DFT results

GeSn<sub>5</sub>N<sub>8</sub> [Pm, no. 6]; rev-vdW-DF2; calculated direct gap E<sub>g</sub>,dir: 0.430 eV
aluminium nitride [P-6m2, no. 187]; r2SCAN meta-GGA; calculated direct gap E<sub>g</sub>,dir: 2.325 eV; vs lab value: AlN (F-43m): smallest direct gap 5.93 eV (film, spectroscopic ellipsometry)
tin(IV) oxide [P6<sub>3</sub>/mmc, no. 194]; DFT (PBEsol); calculated direct gap E<sub>g</sub>,dir: 1.678 eV; vs lab value: SnO2 (P42/mnm): band gap 3.5 eV (n-type electrode)
HfTiS<sub>4</sub> [P-3m1, no. 164]; HSE06 hybrid DFT; calculated direct gap E<sub>g</sub>,dir: 1.069 eV
RbAgO [I4/mmm, no. 139]; PBEsol+D3; calculated direct gap E<sub>g</sub>,dir: 1.458 eV
In<sub>2</sub>GaP<sub>3</sub> [Imm2, no. 44], under uniaxial strain of -1.6% in the [010] direction; HSE06@PBE; calculated direct gap E<sub>g</sub>,dir: 1.632 eV
cubic calcium titanium trioxide [Pm-3m, no. 221]; HSE03; calculated direct gap E<sub>g</sub>,dir: 3.654 eV; vs lab value: CaTiO3 (orthorhombic perovskite, Pnma): smallest direct gap 3.5 eV (Gamma-Gamma, approximate)
Li<sub>2</sub>SnWO<sub>6</sub> [P4/m, no. 83], at 10 GPa; HSE06 hybrid DFT; calculated direct gap E<sub>g</sub>,dir: 3.897 eV
tetragonal NaNbO3 [P4/mbm]; DFT-LDA; calculated direct gap E<sub>g</sub>,dir: 1.965 eV; vs lab value: NaNbO3 (Pbcm): smallest direct gap 4.45 eV (295 K, spectroscopic ellipsometry)
Y<sub>3</sub>TlZnP<sub>4</sub> [P-43m, no. 215], at 3 GPa; DFT-LDA; calculated direct gap E<sub>g</sub>,dir: 1.455 eV
defect chalcopyrite HgGa2Se4 [I-4], -3% biaxial strain in the (110) plane; HSE06@PBE; calculated direct gap E<sub>g</sub>,dir: 1.654 eV; vs lab value: unstrained HgGa2Se4 (thiogallate, I-4): smallest direct gap 1.95 eV (300 K, optical)
CuPt-ordered InGaP<sub>2</sub> [R3m, no. 160], under uniaxial strain of +1% in the [0001] direction; HSE06@PBE; calculated direct gap E<sub>g</sub>,dir: 1.417 eV; vs lab value: unstrained Ga0.5In0.5P (CuPt-ordered, R3m): band gap 1.85 eV (298 K, ordered alloy, smallest gap observed)